Computed values

At the DFT-LDA level, Ba₂Pt₂Ga₂SnPbGe₂ (No. 5) (remark: doubtful: it includes the strain energy of another functional's geometry) shows an energy relative to the composition-weighted average of BaPtGaSnGe and BaPtGaPbGe in their Aem2 forms of 2.182 meV atom⁻¹.

At the DD-PBE0 level, BaYTeSeH (Pmmm) shows a calculated bandgap of 1.91 eV.

At the r2SCAN meta-GGA level, the (10-10) surface of Ta2RuN3 (P-62m) (8.9 Å film) shows a density of states within about 0.2 eV of the Fermi energy of 0.596 states/eV per atom.

At the r2SCAN meta-GGA level, galena (PbS) (Fm-3m) shows an atomic volume of 26.7 A^3/atom. In the lab, it shows a volume of 25.91 Å³/atom (150 K, diffraction).